Computed values

| Formula | Symmetry | System | experimental value | Functional | Remark | Result |
|---|---|---|---|---|---|---|
| BaSrRu2O6 | P4/mmm | under biaxial strain of -1% in the (100) plane | - | MACE-MPA-0 (machine-learned potential) | - | strain energy 1.728 meV per atom; mean in-plane stress (negative in compression) -2.166 GPa |
| SbVSe4 | P-6m2 | under biaxial strain of +1% in the (11-20) plane | - | PBE+D3(BJ) | - | net magnetization 0.15 μ_B/atom |
| KLaSn2O6 | P4/mmm | +2% uniaxial deformation along [001], cell otherwise fixed | - | PBE+D3 | doubtful | direction-averaged hole mass m_h (harmonic mean) 2.267 m0 |
| KHgCl3 | Pm-3m | at 2 GPa | - | PET-MAD-S 1.6 (machine-learned potential) | - | volume per atom 27.7 Å³/atom |
| ScAlO3 | R-3 | - | - | PBE | - | m_e* 2.55 m0 |
| marcasite FeTe2 | Pnnm | +1% uniaxial deformation along [010] | - | PET-OMat-S (machine-learned potential) | without LO-TO splitting | top zone-centre optical mode 256 cm⁻¹ |
| CeMoSi | P4/nmm | - | - | MACE-MPA-0 (machine-learned potential) | without LO-TO splitting | top zone-centre optical mode 324 cm⁻¹ |
| Hg3AsSe4I | P63mc | - | optical gap = 2.13 eV (taken as an indirect gap, at an unstated temperature, from a Tauc plot of absorption, on a single crystal) | PBEsol | - | theoretical E_g 1.15 eV |
| Te2MoO9 | Cmmm | - | - | CHGNet 0.3.0 (machine-learned potential) | - | lowest q = 0 optical phonon frequency ν_opt (minus sign if imaginary) -177.5 cm⁻¹ |
| Lu4ZrO4Se4 | C2/m | - | - | PBE | - | mass density 7.973 g cm⁻³; avg. NN distance r_NN 2.346 Å; lattice parameter a 15.37 Å; b 3.671 Å; lattice parameter c 9.707 Å; angle β between the conventional lattice vectors a and c 117.0 degrees |
| WMn3Co4P4 | Pm | - | - | SevenNet-0 (machine-learned potential) | - | Hill shear modulus 45.62 GPa; Young's modulus (Voigt–Reuss–Hill average) 124.3 GPa |
| 3C-SiC | - | - | band gap = 2.2 eV (3C, bulk) | HSE06 | - | theoretical E_g 2.37 eV |
| Bi2RuFeO6 | P4/mmm | under 8 GPa pressure | - | vdW-DF-C09 | - | net magnetization 0.45 μ_B/atom |
| PtAl2 | P4/mmm | - | - | revPBE | - | bulk modulus B 124 GPa |
| CdSiO3 | C2/m | -3% biaxial strain in the (100) plane | - | PBE | - | mean in-plane stress (negative in compression) -5.136 GPa |
| CdHg2SeTe2 | P3m1 | [1-100], [11-20] shear strain component = +5.4% | - | r2SCAN | without LO-TO splitting | top zone-centre optical mode 157 cm⁻¹ |
| SrPbZr2O6 | P4/mmm | - | - | r2SCAN | - | volume per atom 14.4 Å³/atom |
| cubic Fe3O4 | - | - | ordered moment = 3.6 μB (single crystal, for Fe, 298 K, B (octahedral) site, possibly 1.2% Ti, room temperature uncertain) | WC | - | DOS within ~0.4 eV of E_F 0.488 states/eV per atom; spin polarization near the Fermi level -65.61 %; maximum spin magnetic moment on a single atom 3.368 Bohr magnetons |
| Al2PAs | R3m | - | - | GFN1-xTB (tight binding) | - | c44 27.87 GPa; isotropic Poisson ratio (VRH) 0.294; Vickers hardness predicted by an empirical model 4.938 GPa; longitudinal acoustic velocity (polycrystalline average) 6.022 km/s; S-wave velocity of the polycrystalline material 3.255 km/s; Debye temperature from elastic wave velocities 388.9 K |
| Ga2AsBi | P-4m2 | at 2 GPa | - | r2SCAN | - | volume per atom 21.9 Å³/atom |
| TiSn3S5Se3 | P3m1 | - | - | PET-OMAD-S+D3(BJ) (machine-learned potential) | - | c44 15.36 GPa; isotropic Poisson ratio (VRH) 0.258 |
| CrAlO2Cl2 | Pmm2 | - | - | LDA+U | - | volume per atom 14.7 Å³/atom |
| WMo3S7Se | P3m1 | -1.5% uniaxial deformation along [1-100] | - | GFN1-xTB (tight binding) | doubtful: it relaxed to a cell whose proportions differ from the given one's by over 8% | theoretical E_g 0.49 eV |
| Li2SrSnS4 | I-42m | at 3 GPa | - | PBEsol | - | direction-averaged hole mass m_h (harmonic mean) 0.707 m0 |